Task: estimate the SevenNet-l3i5 (machine-learned potential) result for rhombohedral VCrO2 (No. 166) (constrained to the VMoO2 lattice) (remark: without LO-TO splitting).
Answer: maximum zone-center phonon frequency (no LO-TO splitting) 842 1/cm

Q: What does LDA give for galena (PbS) (Fm-3m) (+3% uniaxial strain along [110], other dimensions held) (remark: without LO-TO splitting)?
A: The maximum zone-center phonon frequency (no LO-TO splitting) is 92 1/cm.
Experimentally, unstrained PbS (Fm-3m) has a highest zone-centre phonon of 65 cm⁻¹ (at 300 K).